According to a calculation of effective masses (r²SCAN on HSE06+D3's structure, without spin-orbit coupling), wurtzite InP (P63mc) has a hole effective mass in the lightest direction of 0.60 mₑ, a m_h* along the heaviest direction of 0.97 mₑ, a vertical energy spacing from the valence band edge to the next band below of 0.00 eV, a minimum CB to CB+1 separation ΔE_min around the CBM of 0.24 eV, a smallest energy separation to the next band among states near the valence band maximum of 0.00 eV and a larger of the average electron and hole effective masses in r2SCAN of 0.69 mₑ. Experiment gives InP (P63mc) a hole mass of 0.25 m_e (nanostructure, in the basal plane, magneto-photoluminescence up to 29 T).